Calculated properties

With DFT (LDA), we obtain for Ta3VC4 (Pm-3m) a N(E) within ~0.2 eV of EF of 0.450 states/eV per atom.

With GFN1-xTB (tight binding), we obtain for GaAl2PAs2 (Imm2) (-3% biaxial strain in the (100) plane, other dimensions held) an E_strain of 21.04 meV atom⁻¹ and an avg. in-plane stress (+ = tension) of -5.450 GPa.

With r2SCAN+D3(BJ), we obtain for monoclinic C8H4N2 (P21/c) a volume per atom of 11 A^3/atom. When C8H4N2 (P21/c) is measured, the volume is 11.77 Å³/atom (293 K, diffraction).

Calculations on triclinic C18H10F3NO6S4 (P-1) (at 1 GPa) with M06-HF yield a calculated min. direct gap of 6.718 eV.

With HSE06+D3(BJ), we obtain for triclinic C14H12Ag2F6N4S4 (P-1) (remark: doubtful: the cell isn't fully relaxed) a formation energy of -0.3 eV atom⁻¹.

Calculations on C8H26Al2N4 (P-1) with HSE06+D3 yield a maximum first-shell bond length around carbon of 1.102 Å.

With SOGGA11-X, we obtain for trigonal Ca2PbCl6 (P-31m) (+1.5% biaxial strain in the (0001) plane) a calculated bandgap of 6.6 eV.

With hybrid DFT (HSE06), we obtain for hexagonal Ca2AgCuAs2 (P-6m2) (remark: doubtful: it includes the strain energy of another functional's geometry) a formation energy of -0.9 eV atom⁻¹.